{"compound": "delta-GaSe", "space_group": "P63mc", "system": "nanosheet, 3 monolayers", "experiment": "GaSe (P-6m2): ionisation energy = 5.4 eV (ultraviolet photoemission in ultrahigh vacuum)", "method": "PBE+D3(BJ)", "IP [eV]": 5.32}
{"compound": "ordered Ge0.875Si0.125", "space_group": "R3m", "system": "neutral hydrogen interstitial (H_i), 32-site supercell", "method": "DFT (PBE)", "displacement d_max of the most displaced host atom [angstrom]": 0.464}
{"compound": "3C-SiC(110) surface", "space_group": "F-43m", "system": "9.2-Å-thick slab passivated with hydrogen", "method": "DFT (PBEsol)", "surface energy referenced to the bulk and molecular H2 [J m⁻²]": -0.043}
{"compound": "Cd3Se2Te", "space_group": "P-3m1", "system": "Br substituting for Te, 1 in 4", "method": "r2SCAN meta-GGA", "electronic density of states near the Fermi level (within about 0.4 eV) [states/eV per atom]": 0.096}